According to r2SCAN+rVV10, Al3PO7 (R3m) has a hole mass (harmonic mean over directions) of 2.723 m_e. At the PBEsol level, CsBa₂O₆At (R3̄) shows a hole mass (harmonic mean over directions) of 1.762 m_e, a shear modulus (Hill average) of 16.62 GPa, a Young's modulus (Hill average) of 44.27 GPa, an elastic constant C11 of 87.47 GPa and an elastic constant C12 of 42.45 GPa. At the r2SCAN level, InGaB₃N₅ (Cm) shows a hole mass (harmonic mean over directions) of 0.870 m_e. At the PBEsol level, BeHgGeS₄ (I4̄) shows a hole mass (harmonic mean over directions) of 0.378 m_e, a shear modulus (Hill average) of 26.35 GPa, a Young's modulus (Hill average) of 67.20 GPa, an elastic constant C11 of 72.87 GPa and an elastic constant C12 of 33.49 GPa. According to MS-PBEl, BaSr₂BPO₃ (P6₃mc) (remark: doubtful) has a hole mass (harmonic mean over directions) of 1.211 m_e. At the vdW-DF-cx level, CaZnGeS₄ (I4̄) shows a hole mass (harmonic mean over directions) of 0.699 m_e. At the r2SCAN level, RbCsIn2Se4 (P-6m2) shows a hole mass (harmonic mean over directions) of 0.821 m_e. According to r2SCAN+D3(BJ), BaSr₂Lu₄O₉ (R3) has a hole mass (harmonic mean over directions) of 1.214 m_e, a highest zone-centre vibration of the computed cell of 704.8 cm⁻¹ and an energy of mixing from Ba3Lu4O9 and Sr3Lu4O9 in the R3 structure of -13.01 meV/atom. According to PBEsol, K₃SH (Pm3̄m) has a hole mass (harmonic mean over directions) of 1.210 m_e, a shear modulus (Hill average) of 13.98 GPa, a Young's modulus (Hill average) of 33.68 GPa, an elastic constant C11 of 47.82 GPa and an elastic constant C12 of 4.61 GPa. According to PBEsol, NaAgC₂ (P4/mmm) has a hole mass (harmonic mean over directions) of 0.881 m_e, a shear modulus (Hill average) of 20.70 GPa, a Young's modulus (Hill average) of 53.36 GPa, an elastic constant C11 of 40.49 GPa and an elastic constant C12 of 13.81 GPa. According to TASK, As₄Se₃SBr₄ (Cm) has a hole mass (harmonic mean over directions) of 1.569 m_e. At the HSE06 level, AuPO₄ (I4̄) (remark: doubtful) shows a hole mass (harmonic mean over directions) of 2.687 m_e. According to PBEsol, Li₃PSe₄ (Pmn2₁) has a hole mass (harmonic mean over directions) of 1.158 m_e, a shear modulus (Hill average) of 9.07 GPa, a Young's modulus (Hill average) of 24.49 GPa, a Poisson's ratio (Hill average) of 0.350 and a longitudinal speed of sound in a polycrystal of 3.411 km/s. According to WC, B₂NP (Pmc2₁) has a hole mass (harmonic mean over directions) of 0.294 m_e. According to r2SCAN, Zn3HgS2Se2 (R3m) has a hole mass (harmonic mean over directions) of 0.310 m_e. According to r2SCAN+D3(BJ), C₂SbO₃ (C2/m) has a hole mass (harmonic mean over directions) of 0.683 m_e and a highest zone-centre vibration of the computed cell of 1820 cm⁻¹. At the PBEsol level, HgZrF₆ (R3̄) (remark: doubtful) shows a hole mass (harmonic mean over directions) of 1.120 m_e. At the TASK level, Au₂ZnSiSe₂Te₂ (C2) (remark: doubtful) shows a hole mass (harmonic mean over directions) of 0.764 m_e. According to PBEsol+U, BaSr₂NiSi₂O₈ (P3̄m1) (remark: doubtful) has a hole mass (harmonic mean over directions) of 2.216 m_e. At the r2SCAN+D3(BJ) level, Ca₄Mg₄SeSTe₆ (Pm) shows a hole mass (harmonic mean over directions) of 0.440 m_e. At the HSE06 level, NaBaSrO6I (F-43m) (remark: doubtful) shows a hole mass (harmonic mean over directions) of 1.683 m_e. At the r2SCAN level, Al₇P₅Sb₂ (R3m) shows a hole mass (harmonic mean over directions) of 0.285 m_e. At the HSE06 level, RbVOBr₃Cl (P1) (remark: doubtful) shows a hole mass (harmonic mean over directions) of 2.278 m_e. At the PBEsol level, GdSc₅TeO₁₂ (P1) (remark: doubtful) shows a hole mass (harmonic mean over directions) of 4.444 m_e. According to LDA, RbKH₂Cl₄ (I422) (remark: doubtful) has a hole mass (harmonic mean over directions) of 1.422 m_e. According to r2SCAN, LiCu₂SbS₄ (I4̄2m) has a hole mass (harmonic mean over directions) of 0.357 m_e. When Hg2GeTe4 (I-4) is measured, the hole mass is 0.21 m_e (polycrystal, 323 K, density-of-states mass from Seebeck and Hall data). At the r2SCAN+D3(BJ)-ATM level, Hg2GeTe4 (I-42m) shows a hole mass (harmonic mean over directions) of 0.171 m_e. According to r2SCAN, Cs₂OsZnC₆N₆ (Fm3̄m) has a hole mass (harmonic mean over directions) of 1.614 m_e and a median energy of the optical transitions of 8.624 eV. At the TASK level, CaBiPO₆ (P312) shows a hole mass (harmonic mean over directions) of 4.204 m_e. According to r2SCAN, Mg₄SnS₃Se₂ (Imm2) has a hole mass (harmonic mean over directions) of 0.265 m_e, a shear modulus (Hill average) of 40.83 GPa, a Young's modulus (Hill average) of 102.0 GPa, a Poisson's ratio (Hill average) of 0.249 and a longitudinal speed of sound in a polycrystal of 5.640 km/s. At the PBEsol level, CsScTe2 (R-3m) shows a hole mass (harmonic mean over directions) of 0.273 m_e, a shear modulus (Hill average) of 18.83 GPa, a Young's modulus (Hill average) of 47.27 GPa, an elastic constant C11 of 54.86 GPa and an elastic constant C12 of 16.20 GPa. According to optB88-vdW, CdN6 (C2) has a hole mass (harmonic mean over directions) of 2.143 m_e.